Computed values

Compound; Space group; measured; Theory; Remark; Volume [Å³/atom]
triclinic Ta8Ag3Au; P1; -; PET-OMat-S (machine-learned potential); -; 18.2
rhombohedral RbAu3Si; R3m; -; r²SCAN; -; 23.4
Rh3Co2Al5; P2/m; -; r²SCAN; -; 12.5
Zr4CN2O; Cmmm; -; r²SCAN; -; 12.4
tetragonal YbRu2Ge2; I4/mmm; -; PBEsol; -; 17.4
Sn2PtSe2S4; Cm; -; r²SCAN+D3(BJ); -; 22.7
Mn3Fe5; Pmm2; -; MACE-MPA-0 (machine-learned potential); -; 10.5
Ni10Al2Se3S; Amm2; -; rev-vdW-DF2; -; 14.3
orthorhombic Ir8AgPtCu2; Imm2; -; HSE06; -; 14.0
rhombohedral K3Ag3As2; R-3m; volume 27.64 Å³/atom (diffraction); PBEsol+D3; -; 25.6
monoclinic Ti8Al3Ga3; C2/m; -; r²SCAN; -; 15.8
hexagonal RbMo3Se3; P63/m; -; r²SCAN; -; 24.7
orthorhombic cesium lead bromide; Cmcm; CsPbBr3 (Pnma): volume 39.83 Å³/atom (diffraction); r²SCAN; -; 38.9
monoclinic Zr2SnS2Se4; Cm; -; rev-vdW-DF2; -; 24.5
orthorhombic AgBiSF2; Cmcm; -; PET-MAD-S 1.6 (machine-learned potential); -; 19.5
rhombohedral YMn3Al3GaO12; R-3; -; SevenNet-0 (machine-learned potential); not the ground state; 9.7